Calculated properties

* AlGaN2 (space group P3m1): r2SCAN mean atomic volume 10.9 Å3/atom
* orthorhombic CsKZnPb (space group Ama2): PET-OMat-S (machine-learned potential) mean atomic volume 43.1 Å3/atom
* orthorhombic Mg<sub>2</sub>Be<sub>3</sub>S<sub>4</sub>Se (space group Imm2): r2SCAN mean atomic volume 18.0 Å3/atom
* tetragonal Ta<sub>3</sub>HfO<sub>8</sub> (space group I4/mmm): HSE06 (remark: doubtful: the cell's symmetry or starting geometry may have kept it from a lower structure) mean atomic volume 10.3 Å3/atom
* monoclinic AsNS<sub>2</sub>F<sub>6</sub> (space group C2/m), under 8 GPa pressure: HSE06+D3 mean atomic volume 12.6 Å3/atom
* monoclinic In<sub>6</sub>N<sub>3</sub>As<sub>2</sub>Sb (space group Cm): PBEsol mean atomic volume 21.8 Å3/atom
* tetragonal AlB<sub>4</sub>N<sub>5</sub> (space group I-4), +3% [001] uniaxial strain: HSE06 mean atomic volume 6.7 Å3/atom
* WMo2S2Se2Te2 (space group P3m1): r2SCAN+D3(BJ) mean atomic volume 21.7 Å3/atom
* triclinic C<sub>12</sub>H<sub>12</sub>Br<sub>2</sub>Cl<sub>2</sub>CuN<sub>2</sub> (space group P-1), -1.5% isotropic strain within the (001) plane: rVV10 mean atomic volume 11.7 Å3/atom [lab value: unstrained C12H12Br2Cl2CuN2 (P-1): volume = 12.40 Å³/atom (111 K, diffraction)]
* tetragonal Pd<sub>3</sub>Al (space group I4/mmm): r2SCAN mean atomic volume 14.6 Å3/atom
* tetragonal Pd<sub>6</sub>AuCu (space group P4/mmm): r2SCAN mean atomic volume 14.8 Å3/atom
* monoclinic CoPtAl<sub>2</sub> (space group P2<sub>1</sub>), -1.5% [100] uniaxial strain: PET-OMat-S (machine-learned potential) mean atomic volume 13.5 Å3/atom
* monoclinic Ca<sub>2</sub>MoO<sub>5</sub> (space group C2): HSE06 mean atomic volume 15.2 Å3/atom
* tetragonal Sr<sub>2</sub>Zn<sub>7</sub>Al (space group P-4m2): SevenNet-0 (machine-learned potential) mean atomic volume 20.8 Å3/atom
* tetragonal ScRhGaAl<sub>4</sub> (space group P4/mmm): MS0 mean atomic volume 16.9 Å3/atom
* tetragonal Sr<sub>3</sub>Fe<sub>2</sub>O<sub>4</sub>Cl<sub>2</sub> (space group I4/mmm): r2SCAN mean atomic volume 16.1 Å3/atom
* tetragonal CsCuC<sub>2</sub> (space group P4<sub>2</sub>/mmc): HSE06 mean atomic volume 28.8 Å3/atom
* Sc3Pd2Ga4 (space group P-6): HSE06 mean atomic volume 17.4 Å3/atom
* CaTl2Bi2 (space group I4/mmm): r2SCAN mean atomic volume 33.7 Å3/atom
* hexagonal TaFeSb (space group P6<sub>3</sub>mc): SevenNet-0 (machine-learned potential) mean atomic volume 17.1 Å3/atom
* trigonal Pt<sub>3</sub>MoTeSe<sub>7</sub> (space group P3m1), under 1 GPa pressure: r2SCAN+rVV10 mean atomic volume 21.5 Å3/atom
* monoclinic IrCo<sub>2</sub>Cu<sub>2</sub>Al<sub>5</sub> (space group C2/m): r2SCAN mean atomic volume 13.4 Å3/atom
* tetragonal MgB<sub>2</sub>O<sub>4</sub> (space group I4/m): LDA mean atomic volume 9.0 Å3/atom
* rhombohedral B<sub>4</sub>P<sub>3</sub>As (space group R3m): r2SCAN mean atomic volume 12.2 Å3/atom
* rhombohedral MgAl<sub>2</sub>O<sub>4</sub> (space group R3m), -2.4% [11-20] uniaxial strain: HSEsol mean atomic volume 9.1 Å3/atom [lab value: unstrained MgAl2O4 (Fd-3m): volume = 9.42 Å³/atom (diffraction)]
* hexagonal ordered Cs<sub>2</sub>KSb<sub>0.5</sub>P<sub>0.5</sub> (space group P-6m2), +2% [0001] uniaxial strain: SCAN mean atomic volume 46.9 Å3/atom
* monoclinic InGa<sub>6</sub>P<sub>4</sub>Sb<sub>3</sub> (space group Cm), +0.5% [010] uniaxial strain: r2SCAN mean atomic volume 24.4 Å3/atom
* triclinic ordered CdSi<sub>0.5</sub>Ge<sub>0.5</sub>P<sub>1.5</sub>Sb<sub>0.5</sub> (space group P1): r2SCAN mean atomic volume 23.9 Å3/atom
* orthorhombic BaZn<sub>2</sub>Al (space group Cmcm): BEEF-vdW mean atomic volume 25.3 Å3/atom
* Cu2MgCl4 (space group C2): GFN1-xTB (tight binding) mean atomic volume 23.2 Å3/atom
* rhombohedral Cd<sub>3</sub>Sn<sub>2</sub>SeTe<sub>4</sub> (space group R3m): r2SCAN mean atomic volume 28.6 Å3/atom
* epsilon-In<sub>2</sub>S<sub>3</sub>: PET-OMAD-S (machine-learned potential) mean atomic volume 22.0 Å3/atom [lab value: volume = 21.83 Å³/atom (diffraction)]